Computed values

Be₅Se₄I₂ (space group P-4m2); HSE06; calculated minimum direct energy gap: 3.16 eV
SnS (space group P4/nmm); rev-vdW-DF2; calculated minimum direct energy gap: 0.45 eV [experiment: SnS (alpha-SnS, orthorhombic Pnma): smallest direct gap = 1.3 eV (single crystal, 300 K, spectroscopic ellipsometry)]
TlInCl2 (space group P21); HSE06; calculated minimum direct energy gap: 2.58 eV
Os₂SbAsTe₂ (space group P-1); HSE06; calculated minimum direct energy gap: 1.82 eV
Y2FeMoO7 (space group Imma); r2SCAN+U; calculated minimum direct energy gap: 1.31 eV
KAs2F7 (space group Imm2); HSE06; calculated minimum direct energy gap: 6.86 eV
Ba₃NbN₃ (space group P6₃/m); r2SCAN; calculated minimum direct energy gap: 0.75 eV
K₂W₂O₇ (space group I4/mmm); r2SCAN; calculated minimum direct energy gap: 1.70 eV
calomel (HgCl); HSE06; calculated minimum direct energy gap: 4.00 eV
YMo(BO3)2 (space group R-3); r2SCAN+U; calculated minimum direct energy gap: 4.19 eV
LuSeF (space group P2₁/m); r2SCANh; calculated minimum direct energy gap: 3.18 eV; ρ_calc: 7.49 g/cc; E_hull (compound itself excluded from the hull): 16 meV per atom
ThHfSe₄ (space group P2/m); HSE06; calculated minimum direct energy gap: 1.95 eV